Simulation summary

## LiIn(IO3)4 (space group P-1)
HSE06+D3 results
computed least direct gap: 4.81 eV
density: 5.18 g/cm³
energy above competing phases: -7 meV/atom
lab value: band gap = 4.27 eV (optical diffuse reflectance)

## BeCN2 (space group Pnma)
HSE06 results
computed least direct gap: 2.88 eV

## K1 Lu1 O4 Sn1 (space group Pmmn)
HSE06 results
computed least direct gap: 4.09 eV

## PbSbF9 (space group C2/c)
HSE06 results
computed least direct gap: 2.32 eV

## bismuth zinc titanate (space group I4mm)
HSE06 results
computed least direct gap: 3.70 eV

## K1 La1 O2 (space group R3̄m)
HSE06 results
computed least direct gap: 5.23 eV

## δ-uranium(VI) oxide
HSE06 results
computed least direct gap: 3.60 eV
lab value: UO3 (P21): band gap = 2.17 eV (experimental value quoted from Idriss)

## ThSnI6 (space group P21/m)
r2SCAN+rVV10 results
computed least direct gap: 2.45 eV

## C1 O5 Sr3 (space group Pnma)
HSE06 results
computed least direct gap: 6.39 eV

## Cs2 P2 Pd1 (space group Cmcm)
HSE06 results
computed least direct gap: 1.81 eV

## Cs1 Li1 S1 (space group P4/nmm)
HSE06 results
computed least direct gap: 3.46 eV

## As1 K3 Se4 (space group R3c)
HSE06 results
computed least direct gap: 2.07 eV